orthorhombic RuIrPtNiAl4 (Pmmm, No. 47); GGA-PBEsol; theoretical E_g: 0.00 eV
Sn2S3Se (Pmc21); PBE+D3(BJ); heat of formation: -0.48 eV atom⁻¹
stannite-type copper cadmium tin selenide, neutral vacant tin site, 32-atom cell; GGA-PBEsol; mean outward displacement of first-shell atoms from the defect site: -0.256 Å; largest host-atom relaxation distance: 0.256 Å
diamond (carbon), (110) slab, 8.8 Å film, hydrogen-capped; GGA-PBE; γ (relative to bulk and molecular H2): -0.815 J m-2
monoclinic Na5InS4 (P21/m, No. 11); GGA-PBEsol; heat of formation: -1.02 eV atom⁻¹
rhombohedral AlCu (R-3m, No. 166), neutral vacant aluminum site, 32-atom cell; GGA-PBEsol; mean outward displacement of first-shell atoms from the defect site: -0.024 Å; largest host-atom relaxation distance: 0.064 Å
cubic ThNi2 (Fd-3m, No. 227), platinum on the nickel site, 1 in 16; GGA-PBEsol; energy of substitution: -1.12 eV
beta-disodium disulfide, (11-20) slab, 6.7 Å film; HSE; theoretical E_g: 2.44 eV
tetragonal SnSi2 (I-4m2, No. 119), (100) slab, 8.3 Å film, hydrogen-capped; HSE06@PBE; ionization potential: 4.84 eV
monoclinic GeSi2O6 (C2, No. 5), neutral vacant silicon site, 36-atom cell, from the pure elements; MACE-MPA-0 (machine-learned potential); energy of formation: 15.49 eV
monoclinic ordered PbGeSe1.5Te1.5 (Cm, No. 8); r²SCAN (remark: doubtful: it includes the strain energy of another functional's geometry); heat of formation: -0.13 eV atom⁻¹
orthorhombic CrSBr (chromium thiobromide) (Pmmn, No. 59); r²SCAN (remark: doubtful: it includes the strain energy of another functional's geometry); heat of formation: -1.12 eV atom⁻¹
rhombohedral GeBi2Se2Te2 (R3m, No. 160); rev-vdW-DF2; a: 4.234 Å; cell length c: 40.39 Å; mass density: 7.180 g/cm³; avg. NN distance r_NN: 2.949 Å; mean interlayer d-spacing: 13.46 Å
hexagonal MoIr (P-6m2, No. 187), neutral nitrogen at an interstitial site, 36-atom cell, Mo-rich; GGA-PBE (remark: doubtful: it includes the strain energy of another functional's geometry); energy of formation: 1.97 eV
cubic NiSi2 (nickel disilicide) (Fm-3m, No. 225), (110) slab, 3.8 Å film; GGA-PBE; vacuum work function: 4.50 eV [measured: NiSi2 (Fm-3m): work function 5.03 eV]
zinc-blende AlP (F-43m), (110) surface, 3.9 Å film; RPBE+D3; ionization potential: 5.96 eV
monoclinic B3N2As (Cm, No. 8), beryllium on the boron site (3-fold site), 1 in 18; GGA-PBE; a: 4.745 Å; cell parameter along the b axis: 8.279 Å; cell length c: 3.461 Å; average of the 2 shortest interatomic distances from the doping site: 1.619 Å; ΔV/V (per-atom volumes): 0.136 %
ZnAl2 (P-3m1), (10-10) surface, 7.3 Å film; GGA-PBE; surface formation energy: 0.96 J m-2
triclinic ordered Sn0.5Ge0.5Sb2Te4 (P1, No. 1), neutral interstitial antimony, 28-atom cell, from the pure elements; PET-OMat-S (machine-learned potential) (remark: doubtful); energy of formation: -0.31 eV
trigonal SnGe4Si (P3m1, No. 156), (11-20) slab, 8.2 Å film, hydrogen-capped; PET-MAD-S 1.6 (machine-learned potential); γ (relative to bulk and molecular H2): 0.350 J m-2
YAlN2 (P3m1), (11-20) surface, 6.9 Å film; PBE0@PBE; theoretical E_g: 3.58 eV
orthorhombic ordered Hf0.5Ti0.5Si2 (Amm2, No. 38), tantalum on the hafnium site, 1 in 9; GGA-PBE; energy of substitution: 0.81 eV
Sb4S3SeTe2, sheet; HSEsol (remark: doubtful); ionization potential: 5.58 eV
monoclinic ordered Sb2Se1.5Te1.5 (C2/m, No. 12), sheet, 1 layer; HSE; E_vac − E_CBM: 4.46 eV
Cd2V2O7 (C2/m); PET-OMat-S (machine-learned potential); volume: 14.9 A^3/atom [measured: Cd2V2O7 (P-1): volume 12.79 Å³/atom (296 K, diffraction)]
tetragonal ordered Sn0.375Si0.625 (I-42m, No. 121); GGA-PBEsol (remark: doubtful: the cell and its end members may not have kept one structure); mixing energy relative to Sn and Si in the I41/amd structure: 175.6 meV atom⁻¹
rhombohedral Co3Cu3Al2 (R-3m, No. 166), (10-10) slab, 5.8 Å film; GGA-PBEsol; vacuum work function: 4.53 eV
NbWS4, neutral vacant niobium site in a sheet, 36-atom cell, from the pure elements; GGA-PBE; energy of formation: 6.89 eV
trigonal Sc2Ge2Te5 (P-3m1, No. 164), antimony on the tellurium site (next to 3 Ge and 3 Sc), 5% Sb; revTPSS; theoretical largest spacing between adjacent energy levels near the Fermi level: 0.674 eV; theoretical E_LUMO − E_HOMO: 0.000 eV
cubic Pd (palladium) (Fd-3m, No. 227), (001) slab, 8.4 Å film; r²SCAN; avg. NN distance r_NN: 2.629 Å; film thickness (nucleus to nucleus): 7.264 Å; shortest interatomic distance d_min: 2.468 Å
Ti3NbAl2C2 (P3m1), (11-20) surface, 4.6 Å film; GGA-PBE; surface formation energy: 2.46 J m-2
karrooite (MgTi2O5) (Cmcm); LDA; heat of formation: -3.37 eV atom⁻¹ [measured: formation enthalpy -2509.3 kJ/mol (298 K, solution calorimetry)]